- Li3MgNi4O8 (space group C2/m, monoclinic): r2SCAN volume per atom 9 Å³ per atom
- Ir3Pd2Si3 (space group Pbam, orthorhombic): PBE volume per atom 14 Å³ per atom
- Mg2SF2 (space group P-3m1, trigonal): PBE volume per atom 14 Å³ per atom
- Ca4MnO5 (space group R-3m, rhombohedral): r2SCAN+U volume per atom 13 Å³ per atom
- CoGaN2 (space group I-42d, tetragonal): r2SCAN volume per atom 11 Å³ per atom
- LiAgIn2Po4 (space group I-4, tetragonal): r2SCAN volume per atom 37 Å³ per atom
- NaY2C (space group P63/mmc, hexagonal): r2SCAN volume per atom 27 Å³ per atom
- Na4SiO4 (space group Fddd, orthorhombic): r2SCAN volume per atom 13 Å³ per atom; vs lab value: Na4SiO4 (P-1): volume = 12.71 Å³/atom (diffraction)
- Sc2TiZnN (space group P4/mmm, tetragonal): r2SCAN volume per atom 16 Å³ per atom
- Cs2LiLaF6 (space group Fm-3m): r2SCAN0 volume per atom 18 Å³ per atom
- TlMo3Te3 (space group P63/m, hexagonal): r2SCAN+rVV10 volume per atom 26 Å³ per atom; vs lab value: volume = 25.20 Å³/atom (diffraction)
- Ag2BaGeSe4 (space group I222, orthorhombic): r2SCAN+rVV10 volume per atom 26 Å³ per atom; vs lab value: volume = 26.44 Å³/atom (diffraction)
- K2NiCr9S16 (space group P-1, triclinic): r2SCAN volume per atom 18 Å³ per atom
- Sc2GeF8 (space group Imm2): r2SCAN+rVV10 volume per atom 15 Å³ per atom
- GdPtSi2 (space group Cmcm, orthorhombic): r2SCAN volume per atom 18 Å³ per atom
- Rb2Pb2S3 (space group C2/m, monoclinic): PBE volume per atom 37 Å³ per atom
- BaSr3SbI5 (space group P2/m, monoclinic): r2SCAN+rVV10 volume per atom 45 Å³ per atom
- Li2ReO3 (space group C2/m, monoclinic): r2SCAN volume per atom 9 Å³ per atom; vs lab value: Li2ReO3 (R3c): volume = 8.79 Å³/atom (diffraction)
- CdSe2O5 (space group C2/c, monoclinic): r2SCAN+rVV10 volume per atom 15 Å³ per atom; vs lab value: volume = 14.89 Å³/atom (298 K, diffraction)
- AgInTe2 (space group Pmc21, orthorhombic): r2SCAN+rVV10 volume per atom 33 Å³ per atom; vs lab value: AgInTe2 (I-42d): volume = 33.02 Å³/atom (diffraction)
- K2CrO3 (space group Cmcm, orthorhombic): r2SCAN+U volume per atom 18 Å³ per atom
- Lu3Ru9Be2B4 (space group P6/mmm, hexagonal): r2SCAN volume per atom 13 Å³ per atom
- Ra(IO3)2 (space group C2/c): PBE volume per atom 21 Å³ per atom
- NaOH·3H2O (space group P63, hexagonal): r2SCAN+rVV10 volume per atom 8 Å³ per atom
- Ag2PbGeSe4 (space group I222, orthorhombic): r2SCAN+rVV10 volume per atom 25 Å³ per atom
- Cs2Li2HfTe4 (space group C222, orthorhombic): r2SCAN volume per atom 39 Å³ per atom
- CrO(OH) (space group Pmn21): PBE volume per atom 8 Å³ per atom; vs lab value: volume = 7.82 Å³/atom (diffraction)
- GdMgAu2 (space group P63/mmc, hexagonal): PBE volume per atom 22 Å³ per atom
- TaW (space group Fd-3m, cubic): r2SCAN volume per atom 17 Å³ per atom
- AgScTe2 (space group P-3m1): r2SCAN+rVV10 volume per atom 26 Å³ per atom
- Mg2CrF6 (space group Pmn21): r2SCAN+rVV10 volume per atom 12 Å³ per atom
- ThO (space group Fm-3m, cubic): PBE volume per atom 17 Å³ per atom